C12H12Cl4N2O2Pu (P-1): theory against experiment

### Volume
| source | value | notes |
|---|---|---|
| r2SCAN+rVV10 | 12.19 Å³/atom | calculated |
| expt. | 12.38 Å³/atom | 100 K, diffraction |